monoclinic Au1 I3 Rb1 (space group C2/m); HSE; theoretical band gap 0.86 eV; vs experiment: band gap 1.11 eV (distorted double perovskite, monoclinic, powder absorption spectroscopy)
monoclinic Br6 Cu1 K1 Sb1 (space group C2); r2SCAN+rVV10; electron mass (at 19° from [101]) 6.3 m_e; electron mass (along b) 6.8 m_e; electron mass (at 21° from c) 12 m_e